First-principles data

When elemental silver (Fm3̄m) is calculated with r²SCAN, the elastic constant C44 is 45.76 GPa, the Poisson's ratio (Voigt–Reuss–Hill average) is 0.368, the vL (polycrystal) is 3.731 km/s, the polycrystalline transverse sound velocity is 1.704 km/s and the elastic Debye temperature θD is 221.0 K. In experiments on it, the C44 is 46.12 GPa (fcc, single crystal, 300 K), the Poisson's ratio is 0.37 (polycrystal, 295 K), the longitudinal speed of sound is 3.71 km/s (polycrystal), the transverse speed of sound is 1590 m/s (from measured elastic properties) and the Debye temperature is 215 K (fcc, 298 K).
We ran GGA-PBEsol on Sc₂AlN₃ (P4/mmm) and found that its elastic constant C44 is 187.2 GPa, its Poisson's ratio (Voigt–Reuss–Hill average) is 0.191, its vL (polycrystal) is 10.25 km/s, its polycrystalline transverse sound velocity is 6.336 km/s and its elastic Debye temperature θD is 955.0 K.
When barium fluoride (P6̄2m) is calculated with PET-OMAD-S (machine-learned potential), the elastic constant C44 is 24.53 GPa.
When GaAlPSb (P3m1) is calculated with GGA-PBEsol (remark: doubtful), the elastic constant C44 is 26.86 GPa, the Poisson's ratio (Voigt–Reuss–Hill average) is 0.272, the Vickers hardness HV from an empirical formula is 5.076 GPa, the vL (polycrystal) is 5.039 km/s, the polycrystalline transverse sound velocity is 2.821 km/s and the elastic Debye temperature θD is 321.8 K.
We ran SevenNet-l3i5+D3(BJ) (machine-learned potential) on antimony(III) sulfide (R3̄m) and found that its elastic constant C44 is 32.52 GPa.
When Ge₃Si (P4̄m2) is calculated with PET-OMAD-S (machine-learned potential), the elastic constant C44 is 53.04 GPa, the Poisson's ratio (Voigt–Reuss–Hill average) is 0.247, the Vickers hardness HV from an empirical formula is 6.450 GPa, the vL (polycrystal) is 5.226 km/s, the polycrystalline transverse sound velocity is 3.031 km/s and the elastic Debye temperature θD is 357.6 K.
We ran PET-OMat-S+D3(BJ) (machine-learned potential) on CuPt-ordered Ga2PAs (R3m) and found that its elastic constant C44 is 39.36 GPa, its Poisson's ratio (Voigt–Reuss–Hill average) is 0.253, its Vickers hardness HV from an empirical formula is 6.663 GPa, its vL (polycrystal) is 5.309 km/s, its polycrystalline transverse sound velocity is 3.054 km/s and its elastic Debye temperature θD is 362.9 K.
When CuAlSSe (R3m) is calculated with GGA-PBE, the elastic constant C44 is 15.00 GPa.
We ran Stillinger-Weber (force field) on hexagonal cadmium selenide and found that its elastic constant C44 is 28.93 GPa. Experiment gives it a C44 of 13.4 GPa.
We ran GGA-PBE on indium monosulfide (Fm3̄m) and found that its elastic constant C44 is 18.26 GPa.
When LaRh₂InBi (I4mm) is calculated with PET-OMat-S (machine-learned potential), the elastic constant C44 is 20.04 GPa, the Poisson's ratio (Voigt–Reuss–Hill average) is 0.398, the vL (polycrystal) is 3.301 km/s, the polycrystalline transverse sound velocity is 1.360 km/s and the elastic Debye temperature θD is 159.8 K.
When PdNi₆ (R3̄) is calculated with MACE-MPA-0 (machine-learned potential), the elastic constant C44 is 70.49 GPa.
When NbSiC₂ (R3m) is calculated with PET-OMAD-S (machine-learned potential), the elastic constant C44 is 47.69 GPa, the Poisson's ratio (Voigt–Reuss–Hill average) is 0.326, the vL (polycrystal) is 7.782 km/s, the polycrystalline transverse sound velocity is 3.958 km/s and the elastic Debye temperature θD is 574.1 K.
When wurtzite indium(III) antimonide (P6₃mc) is calculated with LDA (remark: doubtful), the elastic constant C44 is 17.74 GPa, the Poisson's ratio (Voigt–Reuss–Hill average) is 0.304, the Vickers hardness HV from an empirical formula is 3.153 GPa, the vL (polycrystal) is 3.572 km/s, the polycrystalline transverse sound velocity is 1.894 km/s and the elastic Debye temperature θD is 195.0 K. In the lab, InSb (F-43m) shows a longitudinal speed of sound of 3.66 km/s (298 K), a transverse speed of sound of 1.91 km/s (293 K) and a Debye temperature of 208 K (from elastic constants). In the lab, InSb (sphalerite, F-43m) shows a Poisson's ratio of 0.27. In the lab, InSb (zinc blende, F-43m) shows a microindentation hardness of 225 kgf/mm², or 2.21 GPa (20 g load, PMT-3 microhardness tester).
We ran SevenNet-l3i5 (machine-learned potential) on ScTiGa2O6 (R3) and found that its elastic constant C44 is 54.55 GPa, its Poisson's ratio (Voigt–Reuss–Hill average) is 0.342, its vL (polycrystal) is 7.040 km/s, its polycrystalline transverse sound velocity is 3.450 km/s and its elastic Debye temperature θD is 522.4 K.
We ran PET-MAD-S 1.6 (machine-learned potential) on YSc₂N₃ (I4/mmm) and found that its elastic constant C44 is 144.7 GPa, its Poisson's ratio (Voigt–Reuss–Hill average) is 0.167, its vL (polycrystal) is 8.560 km/s, its polycrystalline transverse sound velocity is 5.412 km/s and its elastic Debye temperature θD is 763.1 K.